UIrGa5 (P4/mmm): calculated and measured properties

Lattice constant a. Calculations give 4.287 Å with DFT (PBEsol) and 4.31 Å with DFT (r2SCAN). Measurements give 4.317 Å (HoCoGa5 type, diffraction).

Volume. Calculations give 17.02 Å³/atom with DFT (LDA), 18.19 Å³/atom with DFT (PBE), 18.45 Å³/atom with MACE-MPA-0 (machine-learned potential), 18.25 Å³/atom with SevenNet-0 (machine-learned potential), 18.24 Å³/atom with SevenNet-l3i5 (machine-learned potential), 17.25 Å³/atom with MS0, 17.64 Å³/atom with hybrid DFT (HSE06), 18.07 Å³/atom with DFT (r2SCAN) and 17.56 Å³/atom with DFT (PBEsol). Experiment gives 17.96 Å³/atom (diffraction).

Lattice constant c. Calculations give 6.676 Å with DFT (r2SCAN) and 6.649 Å with DFT (PBEsol). Experiment gives 6.745 Å (HoCoGa5 type, diffraction).